- germanium dioxide (GeO<sub>2</sub>) in P6<sub>3</sub>/mmc, no. 194: PBE density 2.708 g/cm3, mean nearest-neighbour distance 1.733 Å, a-axis lattice constant 5.661 Å, lattice constant c 9.244 Å, average distance between Ge and its 4 nearest neighbours 1.733 Å [expt.: GeO2 (phase not stated): density 4.228 g/cm³ (298 K)]
- ordered Mg<sub>0.75</sub>Cd<sub>0.25</sub>O in Pm-3m, no. 221: PBEsol density 4.875 g/cm3, mean nearest-neighbour distance 2.198 Å, a-axis lattice constant 4.396 Å, average distance between Mg and its 6 nearest neighbours 2.198 Å, average distance between Cd and its 6 nearest neighbours 2.198 Å
- LiSc<sub>3</sub> in Immm, no. 71: PBEsol density 2.702 g/cm3, mean nearest-neighbour distance 2.914 Å, a-axis lattice constant 3.410 Å, b lattice parameter 4.975 Å, lattice constant c 10.28 Å, average distance between Sc and its 12 nearest neighbours 3.201 Å
- MoWO6 in P4mm: PBEsol density 5.607 g/cm3, mean nearest-neighbour distance 1.805 Å, a-axis lattice constant 5.284 Å, lattice constant c 3.986 Å, average distance between W and its 6 nearest neighbours 1.928 Å, average distance between Mo and its 6 nearest neighbours 1.923 Å
- ordered AgBr<sub>0.5</sub>Cl<sub>0.5</sub> in P-4m2, no. 115: r2SCAN density 4.809 g/cm3, mean nearest-neighbour distance 2.623 Å, average distance between Br and its 4 nearest neighbours 2.701 Å, average distance between Cl and its 4 nearest neighbours 2.598 Å
- ordered NbMoSe<sub>2.5</sub>S<sub>0.5</sub> in Pm, no. 6: r2SCAN density 6.776 g/cm3, mean nearest-neighbour distance 2.524 Å, a-axis lattice constant 6.624 Å, b lattice parameter 3.378 Å, lattice constant c 9.172 Å, conventional unit cell angle β 106.1 °
- ordered InAs<sub>0.25</sub>P<sub>0.75</sub> in P-43m, no. 215: LDA density 5.134 g/cm3, mean nearest-neighbour distance 2.538 Å, a-axis lattice constant 5.876 Å, average distance between As and its 4 nearest neighbours 2.584 Å, average distance between P and its 4 nearest neighbours 2.531 Å
- SrAu<sub>5</sub> in P6/mmm, no. 191: PBE density 13.57 g/cm3, mean nearest-neighbour distance 2.924 Å, a-axis lattice constant 5.693 Å, lattice constant c 4.677 Å, average distance between Au and its 6 nearest neighbours 2.853 Å [expt.: a = 5.627, c = 4.616 Å (diffraction)]
- ordered Hf<sub>0.25</sub>Zr<sub>0.25</sub>Ti<sub>0.5</sub>GeSi in C2, no. 5: r2SCAN density 6.628 g/cm3, mean nearest-neighbour distance 2.629 Å, a-axis lattice constant 8.848 Å, b lattice parameter 8.637 Å, lattice constant c 5.038 Å, conventional unit cell angle β 90.07 °
- HfSi<sub>2</sub>GeO<sub>8</sub> in P-1, no. 2: PBE density 6.250 g/cm3, mean nearest-neighbour distance 1.832 Å, a-axis lattice constant 4.482 Å, b lattice parameter 5.283 Å, lattice constant c 5.287 Å, average distance between Hf and its 6 nearest neighbours 2.066 Å
- ordered NaAgSe<sub>0.5</sub>Te<sub>0.25</sub>S<sub>0.25</sub> in I4mm, no. 107: LDA density 5.642 g/cm3, mean nearest-neighbour distance 2.770 Å, a-axis lattice constant 5.906 Å, lattice constant c 14.20 Å, average distance between Te and its 9 nearest neighbours 2.917 Å, average distance between S and its 9 nearest neighbours 2.858 Å
- Hf4TaVNb2N8 in Fmm2: PBEsol density 12.14 g/cm3, mean nearest-neighbour distance 2.181 Å, a-axis lattice constant 6.026 Å, b lattice parameter 10.81 Å, lattice constant c 10.45 Å, average distance between Ta and its 6 nearest neighbours 2.179 Å
- BaCaSn2O6 in I-42m: PBEsol density 6.385 g/cm3, a-axis lattice constant 5.673 Å, average distance between Sn and its 6 nearest neighbours 2.064 Å
- YSc3O6 in R3: LDA density 4.516 g/cm3, mean nearest-neighbour distance 2.054 Å, a-axis lattice constant 5.376 Å, lattice constant c 14.09 Å, average distance between Sc and its 6 nearest neighbours 2.101 Å
- Ni<sub>6</sub>Cd<sub>2</sub>HgPb<sub>3</sub> in P-6m2, no. 187: PBE density 10.55 g/cm3, mean nearest-neighbour distance 2.669 Å, a-axis lattice constant 5.305 Å, lattice constant c 9.032 Å, average distance between Cd and its 9 nearest neighbours 2.840 Å, average distance between Hg and its 9 nearest neighbours 2.836 Å
- ordered Sn<sub>0.25</sub>Si<sub>0.5</sub>Ge<sub>0.25</sub>O<sub>2</sub> in P-1, no. 2: PBEsol density 5.628 g/cm3, mean nearest-neighbour distance 1.810 Å, a-axis lattice constant 4.426 Å, b lattice parameter 5.207 Å, lattice constant c 5.208 Å, average distance between Si and its 6 nearest neighbours 1.812 Å
- Hf<sub>3</sub>Zr<sub>3</sub>N<sub>6</sub>S<sub>2</sub>O in Cm, no. 8: r2SCAN density 7.979 g/cm3, mean nearest-neighbour distance 2.178 Å, a-axis lattice constant 14.03 Å, b lattice parameter 3.428 Å, lattice constant c 8.543 Å, conventional unit cell angle β 99.55 °
- LaSiGeNbO<sub>8</sub> in I-4m2, no. 119: r2SCAN density 5.149 g/cm3, mean nearest-neighbour distance 1.789 Å, a-axis lattice constant 6.965 Å, lattice constant c 6.123 Å, average distance between Si and its 4 nearest neighbours 1.656 Å, average distance between Ge and its 4 nearest neighbours 1.750 Å
- hexagonal Mg₄AsBr₅ in No. 189: r2SCAN density 3.295 g/cm3, mean nearest-neighbour distance 2.600 Å, a-axis lattice constant 7.812 Å, lattice constant c 5.451 Å, average distance between Br and its 3 nearest neighbours 2.682 Å
- gadolinium aluminate (GdAlO<sub>3</sub>) in R-3c, no. 167: PBE density 7.297 g/cm3, mean nearest-neighbour distance 1.990 Å, a-axis lattice constant 5.337 Å, lattice constant c 12.85 Å, average distance between Gd and its 3 nearest neighbours 2.304 Å [expt.: GdAlO3 (perovskite, Pnma): density 7.44 g/cm³]
- SnGe<sub>2</sub>ZnO<sub>4</sub> in Pmm2, no. 25: rVV10 density 4.939 g/cm3, mean nearest-neighbour distance 2.072 Å, a-axis lattice constant 3.529 Å, b lattice parameter 8.092 Å, lattice constant c 4.631 Å, average distance between Sn and its 4 nearest neighbours 2.272 Å
- ScGaO<sub>3</sub> in R3c, no. 161: PBE density 4.902 g/cm3, mean nearest-neighbour distance 1.980 Å, a-axis lattice constant 5.229 Å, lattice constant c 13.96 Å, average distance between Sc and its 6 nearest neighbours 2.134 Å, average distance between Ga and its 6 nearest neighbours 2.053 Å
- Pb8SeS3Te4 in I4/mmm: r2SCAN density 7.744 g/cm3, mean nearest-neighbour distance 3.134 Å, a-axis lattice constant 8.922 Å, lattice constant c 12.62 Å, average distance between Se and its 6 nearest neighbours 3.199 Å, average distance between S and its 6 nearest neighbours 3.140 Å
- Zn<sub>4</sub>ZrSnSiGeN<sub>8</sub> in P1, no. 1: r2SCAN density 5.838 g/cm3, mean nearest-neighbour distance 1.893 Å, a-axis lattice constant 5.285 Å, b lattice parameter 5.646 Å, lattice constant c 6.522 Å, average distance between Sn and its 4 nearest neighbours 2.065 Å
- CdZnNb<sub>2</sub>O<sub>7</sub> in C2, no. 5: PBE density 4.809 g/cm3, mean nearest-neighbour distance 1.915 Å, a-axis lattice constant 6.620 Å, b lattice parameter 9.290 Å, lattice constant c 5.419 Å, conventional unit cell angle β 99.79 °
- CSiO4 in P321: PBE density 2.481 g/cm3, mean nearest-neighbour distance 1.484 Å, a-axis lattice constant 4.470 Å, lattice constant c 8.050 Å, average distance between C and its 4 nearest neighbours 1.430 Å
- Li<sub>2</sub>Pd<sub>4</sub>BiAsO<sub>8</sub> in P4mm, no. 99: PBE density 6.669 g/cm3, mean nearest-neighbour distance 2.000 Å, a-axis lattice constant 6.922 Å, lattice constant c 4.424 Å, average distance between Bi and its 4 nearest neighbours 2.276 Å, average distance between As and its 4 nearest neighbours 2.000 Å
- Ga4B2Sb5P in P1: LDA density 5.852 g/cm3, mean nearest-neighbour distance 2.280 Å, a-axis lattice constant 6.766 Å, b lattice parameter 6.891 Å, lattice constant c 6.921 Å, average P nearest-neighbor distance 1.984 Å
- ordered Hf<sub>0.5</sub>Zr<sub>0.5</sub>Mo<sub>0.5</sub>W<sub>1.5</sub> in R3m, no. 160: PBE density 13.73 g/cm3, mean nearest-neighbour distance 2.844 Å, a-axis lattice constant 5.405 Å, lattice constant c 13.15 Å, average distance between W and its 6 nearest neighbours 2.698 Å, average distance between Mo and its 6 nearest neighbours 2.690 Å
- ordered VMo<sub>0.5</sub>W<sub>0.5</sub>O<sub>4</sub> in P1, no. 1: PBE density 6.870 g/cm3, mean nearest-neighbour distance 1.993 Å, a-axis lattice constant 4.945 Å, b lattice parameter 4.955 Å, lattice constant c 5.128 Å, average distance between W and its 7 nearest neighbours 2.027 Å
- Si<sub>4</sub>GeC in Pm, no. 6: PBEsol density 3.363 g/cm3, mean nearest-neighbour distance 2.106 Å, a-axis lattice constant 7.381 Å, b lattice parameter 3.267 Å, lattice constant c 8.345 Å, conventional unit cell angle β 104.8 °
- Cs2SnI4Cl2 in I4/mmm: PBE density 3.971 g/cm3, mean nearest-neighbour distance 3.040 Å, a-axis lattice constant 8.343 Å, lattice constant c 11.57 Å, average I nearest-neighbor distance 2.893 Å, average Cl nearest-neighbor distance 2.508 Å